Computed values

Calculations on Pd on the Ru site (Pd_Ru) in Ru2IrAg in Pmmm, #47 (Pd doping level: 25%) with rSCAN yield a near-Fermi-level density of states (DOS, window half-width ≈ 0.4 eV) of 1.090 states/eV per atom.

With r2SCAN meta-GGA, we obtain for a θ-Al2Cu(101) slab in I4/mcm, #140 (7.5 Å thick) a near-Fermi-level density of states (DOS, window half-width ≈ 0.2 eV) of 0.345 states/eV per atom.

Calculations on Sr5CaSnGeO2 in Amm2 with DFT (PBEsol) yield an atomic volume of 25.0 Å³ per atom.

Calculations on a neutral Li interstitial defect (Li_i) in barium peroxide (BaO2) in Immm, #71 (biaxially strained by -1.6% in the (100) plane, supercell of 24 atoms, oxygen-rich) with DFT (PBEsol) yield a ΔEf of 1.18 eV.

With HSE03, we obtain for a (11-20) film of InAlP2 (about 8 Å thick ({110} on the underlying cubic axes), with N for the outermost P) an electron affinity of 4.08 eV.

Calculations on a Sc2TaNbO8(001) slab in Immm, #71 (6.8 Å thick) with r2SCAN meta-GGA yield an electron affinity of 3.87 eV.

With r2SCAN meta-GGA, we obtain for a Sc2In3AlN6(010) slab in C2/m, #12 (9.6 Å thick) an average distance from each atom to its closest neighbor of 2.126 Å, a film thickness (nucleus to nucleus) of 7.956 Å and a closest atom–atom distance of 1.973 Å.

Calculations on a neutral Mo-on-Fe antisite (Mo_Fe) in MoFe3 in P63/mmc, #194 (supercell of 24 atoms) with DFT (PBEsol) yield a mean radial shift ⟨Δr⟩ of the defect's first neighbours (negative if inward) of 0.055 Å and a largest atomic shift in the host crystal of 0.158 Å.

With DFT (PBE), we obtain for a GaAlO3(0001) slab in R-3, #148 (17.9 Å thick) a surface energy of 0.91 J/m².

Calculations on the (11-20) surface of Ga2Al3P2As3 in R3m (4.0 Å film) with PET-OMAD-S+D3(BJ) (machine-learned potential) yield a surface energy of 0.93 J/m².

Calculations on a CaCd2P2(11-20) slab in P-3m1, #164 (4.3 Å thick) with PBE+D3 yield an E_vac − E_VBM of 4.56 eV.

With DFT (PBE), we obtain for P on the S site (P_S) in a sheet of titanium disulfide (TiS2) (on 1 of 24 sublattice sites) a work function of 6.16 eV.

Calculations on CoAuC2Se2 in Pc, #7 with DFT (PBE) (remark: without LO-TO splitting) yield a highest optical phonon frequency at Γ of 597 1/cm.

With PBE+D3(BJ), we obtain for a sheet of Sb2Se2Te in R3m (3 layers) an average distance from each atom to its closest neighbor of 2.909 Å, a height difference Δz between the highest and lowest atoms of 26.15 Å and an average layer-to-layer distance of 9.599 Å.

With DFT (PBE), we obtain for a neutral Zr vacancy defect (v_Zr) in rock-salt zirconium carbide (supercell of 32 atoms, under carbon-rich conditions) (remark: doubtful: it includes the strain energy of another functional's geometry) a ΔEf of 7.09 eV.

Calculations on spinel ZnGa2O4 in Fd-3m with HSEsol yield a calculated width of the largest electronic gap close to EF of 4.270 eV and a calculated electronic gap between occupied and empty levels of 4.270 eV.

With DFT (PBE), we obtain for ReWS3Se in P3m1, #156 a largest atomic spin magnetic moment of 0.001 Bohr magnetons and a near-EF spin polarization of 21.90 %.

Calculations on K2NiF4-type barium orthoplumbate with HSE06@PBE yield a calculated electronic band gap of 2.35 eV. Measurements on Ba2PbO4 (I4/mmm) find an optical gap of 1.45 eV (from a Tauc plot, at an unstated temperature, by diffuse reflectance, on a powder).

With DFT (PBEsol), we obtain for the (11-20) surface of GaAlN2 in R-3m (7.3 Å film) an E_vac − E_VBM of 4.57 eV.

Calculations on ordered Cs2Te2.5Se0.5 in Cm, #8 with revTPSS yield a harmonic mean of the directional hole effective masses of 1.978 m₀.

Calculations on Ni3Al4 in R-3m, #166 with PET-OMat-S (machine-learned potential) yield an elastic stiffness constant C44 of 48.25 GPa and a νH of 0.330.

With DFT (PBE), we obtain for CoNiGeSi in Pmm2, #25 a formation enthalpy of -0.26 eV per atom.

Calculations on MgZn3S3Se in Cm, #8 with DFT (PBEsol) yield a formation enthalpy of -0.90 eV per atom.

Calculations on neutral interstitial O (O_i) in AgInFe4O8 in I-4m2, #119 (supercell of 28 atoms) with DFT (PBEsol) yield a largest atomic shift in the host crystal of 1.323 Å.

With DFT (PBE), we obtain for a neutral Se vacancy (v_Se) in selenium (Se) in P3121, #152 (27-atom supercell at -1% equibiaxial strain parallel to (0001), pure elements as reservoirs) (remark: doubtful: it includes the strain energy of another functional's geometry) a ΔEf of 0.90 eV.

Calculations on a (10-10)-oriented film of zirconium nitride (ZrN) (approx. thickness 8 Å, Hf instead of the outermost Zr) with DFT-LDA yield a work function of 3.89 eV.

Calculations on a tetragonal silver gallium sulfide(110) slab (8.0 Å thick) with DFT (PBEsol) yield a calculated electronic band gap of 1.66 eV. Experiment gives bulk AgGaS2 (chalcopyrite, I-42d) a band gap of 2.75 eV.

Calculations on a wolframite-type nickel tungstate(001) slab (7.4 Å thick) with DFT (PBEsol) yield an average distance from each atom to its closest neighbor of 1.841 Å, a film thickness (nucleus to nucleus) of 6.539 Å and a closest atom–atom distance of 1.765 Å.

With WC, we obtain for NiRu in R-3m, #166 an atomic volume of 12.1 Å³ per atom.

With PBE+D3(BJ), we obtain for a sheet of VSe2 in P-3m1 (3 layers) a near-EF spin polarization of -5.12 %.

Calculations on awaruite (Ni3Fe) with vdW-DF-cx yield a near-Fermi-level density of states (DOS, window half-width ≈ 0.2 eV) of 0.748 states/eV per atom, a mean magnitude of the group velocity on the Fermi surface of 3.248 10⁵ m/s, a near-EF spin polarization of -59.41 % and a largest atomic spin magnetic moment of 2.818 Bohr magnetons. In the lab, it shows an ordered moment of 3 μB (for Fe, ordered alloy, approximate value, neutron scattering).

Calculations on Sr2HfTiO6 in Fm-3m, #225 with DFT (PBEsol) yield a formation enthalpy of -3.38 eV per atom.